First-principles data

r2SCAN+DMFT at 600 K with no U on the anions run on ScTi4N4 (I4/m), double counting: following, bands: r2scan, kelvin: 600, wavelength: 633 finished: computed paramagnetic-state gap in the dynamical mean-field theory calculation of optical properties = 0.0 eV, 633 nm optical reflectivity within DMFT = 63 %, α(633 nm) from DMFT = 72.1 per μm, optical spectral weight ratio SW_DMFT/SW_band (0.5 eV cutoff) = 96 %, solar absorptance αs of the smooth metallic surface (DMFT) = 38 %, T_vis of a 10 nm film from DMFT = 33.7 %
r2SCAN+DMFT at 600 K with U = 5.7 eV, J = 1.1 eV and a fixed double counting run on NbMn2 (P63/mmc), u: 5.7, j: 1.1, double counting: fixed, bands: r2scan, kelvin: 600, wavelength: 5000 finished: computed paramagnetic-state gap in the dynamical mean-field theory calculation of optical properties = 0.0 eV, 5000 nm optical reflectivity within DMFT = 83 %, α(5000 nm) from DMFT = 26.5 per μm, optical spectral weight ratio SW_DMFT/SW_band (0.5 eV cutoff) = 76 %, solar absorptance αs of the smooth metallic surface (DMFT) = 35.8 %, visible light transmittance of a 10 nm metal film (DMFT) = 17 %
r2SCAN+DMFT at 600 K with no U on the anions and a fixed double counting run on VO2(B) (C2/m), double counting: fixed, bands: r2scan, kelvin: 600, wavelength: 633 finished: computed paramagnetic-state gap in the dynamical mean-field theory calculation of optical properties = 0.0 eV, 633 nm optical reflectivity within DMFT = 15 %, α(633 nm) from DMFT = 13.5 per μm, optical spectral weight ratio SW_DMFT/SW_band (0.5 eV cutoff) = 49 %, solar absorptance αs of the smooth metallic surface (DMFT) = 75 %, visible light transmittance of a 10 nm metal film (DMFT) = 78 % [measured: VO2 (C2/m): band gap = 0.6 eV (give or take 0.1, in a phase that strain holds, at an unstated temperature, by infrared spectroscopy and ellipsometry, on a twinned crystal)]
r2SCAN+DMFT at 600 K with a fixed double counting run on tetragonal LaMnFeSi2 (P4/nmm, tetragonal), double counting: fixed, bands: r2scan, kelvin: 600, wavelength: 5000 finished: computed paramagnetic-state gap in the dynamical mean-field theory calculation of optical properties = 0.0 eV, 5000 nm optical reflectivity within DMFT = 79 %, α(5000 nm) from DMFT = 21.5 per μm, optical spectral weight ratio SW_DMFT/SW_band (0.5 eV cutoff) = 66 %, solar-weighted absorptance of a smooth, flat surface from dynamical mean-field theory = 49.4 %, visible light transmittance of a 10 nm metal film (DMFT) = 31 %
r2SCAN+DMFT at 600 K with no U on the anions run on alpha-MnAs, double counting: following, bands: r2scan, kelvin: 600, wavelength: 5000 finished: computed paramagnetic-state gap in the dynamical mean-field theory calculation of optical properties = 0.0 eV, 5000 nm optical reflectivity within DMFT = 81 %, α(5000 nm) from DMFT = 23.8 per μm, optical spectral weight ratio SW_DMFT/SW_band (0.5 eV cutoff) = 69 %, solar absorptance αs of the smooth metallic surface (DMFT) = 45 %, visible light transmittance of a 10 nm metal film (DMFT) = 29 % [measured: MnAs (P63/mmc): band gap = 0 eV (metallic, no gap)]
r2SCAN+DMFT at 600 K with a fixed double counting run on tetragonal Mn3Fe3Ga2 (P-4m2, tetragonal), double counting: fixed, bands: r2scan, kelvin: 600, wavelength: 5000 finished: computed paramagnetic-state gap in the dynamical mean-field theory calculation of optical properties = 0.0 eV, 5000 nm optical reflectivity within DMFT = 83 %, α(5000 nm) from DMFT = 26.3 per μm, optical spectral weight ratio SW_DMFT/SW_band (0.5 eV cutoff) = 57 %, solar-weighted absorptance of a smooth, flat surface from dynamical mean-field theory = 38.2 %, visible light transmittance of a 10 nm metal film (DMFT) = 23 %
r2SCAN+DMFT at 600 K with J = 1.2 eV, no U on the anions and a fixed double counting run on antiperovskite Fe3RhN, j: 1.2, double counting: fixed, bands: r2scan, kelvin: 600, wavelength: 5000 finished: computed paramagnetic-state gap in the dynamical mean-field theory calculation of optical properties = 0.0 eV, 5000 nm optical reflectivity within DMFT = 85 %, α(5000 nm) from DMFT = 29.7 per μm, optical spectral weight ratio SW_DMFT/SW_band (0.5 eV cutoff) = 58 %, solar absorptance αs of the smooth metallic surface (DMFT) = 35 %, visible light transmittance of a 10 nm metal film (DMFT) = 28 %
r2SCAN+DMFT at 600 K with U = 5 eV and no U on the anions run on murdochite-type Ni6MnO8, u: 5.0, double counting: following, bands: r2scan, kelvin: 600, wavelength: 633 finished: computed paramagnetic-state gap in the dynamical mean-field theory calculation of optical properties = 1.7 eV, 633 nm optical reflectivity within DMFT = 24 %, α(633 nm) from DMFT = 4.9 per μm, photon energy at which an insulator's DMFT absorption coefficient reaches 5 μm⁻¹ = 2.0 eV, DMFT solar absorptance of an insulating film 200 nm thick = 40 %
r2SCAN+DMFT at 600 K with J = 1 eV and a fixed double counting run on D019 Mn3Ge, j: 1.0, double counting: fixed, bands: r2scan, kelvin: 600, wavelength: 5000 finished: computed paramagnetic-state gap in the dynamical mean-field theory calculation of optical properties = 0.0 eV, 5000 nm optical reflectivity within DMFT = 80 %, α(5000 nm) from DMFT = 21.9 per μm, optical spectral weight ratio SW_DMFT/SW_band (0.5 eV cutoff) = 47 %, solar absorptance αs of the smooth metallic surface (DMFT) = 44 %, visible light transmittance of a 10 nm metal film (DMFT) = 23 % [measured: Mn3Ge (phase not stated): band gap = 0 eV (a metal, no gap)]
r2SCAN+DMFT at 600 K with U = 8 eV and with a U on the anions run on Ti2VO4 (Fdd2), u: 8.0, double counting: following, kelvin: 600, wavelength: 365 (remark: as a metal, which may be false) finished: computed paramagnetic-state gap in the dynamical mean-field theory calculation of optical properties = 0.0 eV, 365 nm optical reflectivity within DMFT = 8 %, α(365 nm) from DMFT = 11.8 per μm, optical spectral weight ratio SW_DMFT/SW_band (0.5 eV cutoff) = 31 %, solar absorptance αs of the smooth metallic surface (DMFT) = 84 %, visible light transmittance of a 10 nm metal film (DMFT) = 84 %
r2SCAN+DMFT at 600 K with a fixed double counting run on orthorhombic MnPd2 (Pnma, orthorhombic), double counting: fixed, kelvin: 600, wavelength: 300 finished: computed paramagnetic-state gap in the dynamical mean-field theory calculation of optical properties = 0.0 eV, 300 nm optical reflectivity within DMFT = 52 %, α(300 nm) from DMFT = 100.7 per μm, optical spectral weight ratio SW_DMFT/SW_band (0.5 eV cutoff) = 57 %, solar absorptance αs of the smooth metallic surface (DMFT) = 35 %, visible light transmittance of a 10 nm metal film (DMFT) = 20 %
r2SCAN+DMFT at 600 K with U = 0.1 eV, J = 0 eV and a fixed double counting run on Co2CrAl (Fm-3m), u: 0.1, j: 0.0, double counting: fixed, kelvin: 600, wavelength: 365 finished: computed paramagnetic-state gap in the dynamical mean-field theory calculation of optical properties = 0.0 eV, 365 nm optical reflectivity within DMFT = 63 %, α(365 nm) from DMFT = 118.9 per μm, optical spectral weight ratio SW_DMFT/SW_band (0.5 eV cutoff) = 99 %, solar absorptance αs of the smooth metallic surface (DMFT) = 39 %, visible light transmittance of a 10 nm metal film (DMFT) = 10 % [measured: Co2CrAl (L2_1, Fm-3m): band gap = 0 eV (metallic, no gap)]